Q: What does DFT (LDA) give for LaB5C (P4mm) (remark: doubtful: it includes the strain energy of another functional's geometry)?
A: The E_f is -0.30 eV per atom.

Q: What does MACE-MPA-0 (machine-learned potential) give for dolomite-type BaB2TiO6?
A: The E_f is -2.97 eV per atom.

Task: estimate the DFT-PBEsol result for Na2Sb2TeSe3 (Pm).
Answer: E_f -0.57 eV per atom

Task: estimate the LAK result for Zn6S2Se3Te (Pm) (remark: doubtful: it includes the strain energy of another functional's geometry).
Answer: E_f -0.88 eV per atom

Q: What does r2SCAN+D3(BJ) give for a 2D sheet of Bi2Te2Se (R-3m) (1-layer slab) (remark: doubtful: it includes the strain energy of another functional's geometry)?
A: The E_f is -0.28 eV per atom.

Task: estimate the MACE-MPA-0+D3(BJ) (machine-learned potential) result for Sb4Se3Te3 (Pm).
Answer: E_f -0.22 eV per atom

Q: What does WC give for B3C6PN2 (P1) (remark: doubtful: it includes the strain energy of another functional's geometry)?
A: The E_f is 0.00 eV per atom.

Q: What does PBE+D3 give for orthorhombic potassium thioantimonate?
A: The E_f is -1.00 eV per atom.

Task: estimate the DFT-r2SCAN result for Al2H3P3O9 (P63/m) (remark: doubtful: it includes the strain energy of another functional's geometry).
Answer: E_f -2.23 eV per atom

Q: What does TPSS give for GeSSe (P3m1) (remark: doubtful: it includes the strain energy of another functional's geometry)?
A: The E_f is -0.17 eV per atom.

Task: estimate the DFT-PBE result for ordered Sn0.5Ge0.25Si0.25 (P3m1) (remark: doubtful: it includes the strain energy of another functional's geometry).
Answer: E_f 0.13 eV per atom

Q: What does r2SCAN+rVV10 give for rutile TiO2 (P42/mnm) (remark: doubtful: it includes the strain energy of another functional's geometry)?
A: The E_f is -3.42 eV per atom.
In the lab, it shows a formation enthalpy of -218 kcal/mol (rutile, 298 K).

Q: What does rVV10 give for CdPSe3 (R-3)?
A: The E_f is -0.28 eV per atom.

Q: What does DFT-PBE give for Sn3Pb3Ge6Si8 (Pm)?
A: The E_f is 0.22 eV per atom.

Q: What does DFT-PBEsol give for B1 cesium bromide?
A: The E_f is -1.91 eV per atom.
In the lab, CsBr (Pm-3m) shows a formation enthalpy of -405.8 kJ/mol (298.15 K, evaluated thermochemical data).

Q: What does PET-OMat-S (machine-learned potential) give for Hf2GeSi3N8 (Cm)?
A: The E_f is -0.83 eV per atom.